hybrid DFT (HSE06) predicts that InGa4Sb5 in I-4m2 has a computed lowest direct bandgap of 0.530 eV and an orientationally averaged effective hole mass (harmonic average) of 0.071 mₑ.
rMGGAC predicts that Ga2Al2Te5Se in Cm has a computed lowest direct bandgap of 1.523 eV.
DFT (r2SCAN) gives Ca₂MgNP in P4/mmm, tetragonal (remark: doubtful: the gap is so narrow that the bands may be crossed or inverted) a computed lowest direct bandgap of 0.023 eV.
hybrid DFT (HSE06) gives ordered Cd₀.₂₅Zn₀.₇₅O in P3m1, trigonal a computed lowest direct bandgap of 1.675 eV. In the lab, Cd0.25Zn0.75O (alloy, P63mc) shows a band gap of 2.46 eV (film, near-band-edge luminescence).
PBEsol+SOC gives lonsdaleite (C) a computed lowest direct bandgap of 4.918 eV. In the lab, C (diamond) shows a smallest direct gap of 7.3 eV (E0' transition).
DFT (PBEsol) gives Ca₅OSe₄ in I4̄m2, tetragonal a computed lowest direct bandgap of 2.712 eV.
DFT (r2SCAN) gives Ba2SnS4 in Ama2 a computed lowest direct bandgap of 2.993 eV.
DFT (r2SCAN) predicts that Cd₃HgS₂Se₂ in R3m, rhombohedral (+3% biaxial strain in the (10-10) plane, other dimensions held) has a computed lowest direct bandgap of 0.444 eV.
DFT (LDA) predicts that HfSn2PtS8 in C2/m (+3% biaxial strain in the (100) plane) has a computed lowest direct bandgap of 0.774 eV.
optB88-vdW gives rhombohedral BiAlO3 in R3c (+1.6% biaxial strain in the (11-20) plane) a computed lowest direct bandgap of 2.839 eV.
M06-HF gives Na₂BiH in I4mm, tetragonal a computed lowest direct bandgap of 5.281 eV.
v2-sregTM gives InGaZnO4 in R3m (-2% uniaxial strain along [0001]) a computed lowest direct bandgap of 1.399 eV. Experiment gives unstrained InGaZnO4 (R-3m) a band gap of 3.27 eV (powder, optical gap).
sX-LDA gives zinc blende BeS (+2% biaxial strain in the (110) plane) a computed lowest direct bandgap of 6.127 eV, a strain-induced change in total energy of 7.891 meV/atom and an average in-plane stress (σ_xx + σ_yy)/2 (tensile > 0) of 4.514 GPa.
DFT (r2SCAN) gives AlB4N5 in R3m a computed lowest direct bandgap of 4.700 eV.
hybrid DFT (HSE06) gives Ca₃Hf₂PbO₉ in P3̄m1, trigonal a computed lowest direct bandgap of 4.730 eV.
HISS predicts that Ba₃Zn₂P₄ in C2/m, monoclinic has a computed lowest direct bandgap of 0.560 eV and an orientationally averaged effective hole mass (harmonic average) of 0.327 mₑ.
optB86b-vdW gives NO2 in P-1 a computed lowest direct bandgap of 2.360 eV.
DFT (PBEsol) predicts that RbIn₄I₅ in I4/m, tetragonal has a computed lowest direct bandgap of 1.448 eV.
M06-2X predicts that LiCdBO₃ in P1̄, triclinic has a computed lowest direct bandgap of 7.276 eV.
TM gives NaTlAg2Te2 in P-3m1 (on the lattice of NaTlAu2Te2) a computed lowest direct bandgap of 0.487 eV.
hybrid DFT (HSE06) gives MgScNS in P4/mmm, tetragonal a computed lowest direct bandgap of 1.825 eV.
HSE06+D3(BJ) predicts that Hf₂TiS₅Se in Cm, monoclinic (+3% uniaxial strain along [100]) has a computed lowest direct bandgap of 1.154 eV, a strain-induced change in total energy of 2.304 meV/atom and a uniaxial stress (+ tensile, − compressive) of 1.118 GPa.
B3LYP+SOC gives Lu₂O₃ in Pnma, orthorhombic (on the lattice of Y2O3) a computed lowest direct bandgap of 5.012 eV. In the lab, unstrained Lu2O3 (Ia-3) shows a band gap of 5.5 eV (optical edge).
DFT (PBEsol) predicts that Ga₂Ge₂O₇ in C2/m, monoclinic has a computed lowest direct bandgap of 2.591 eV.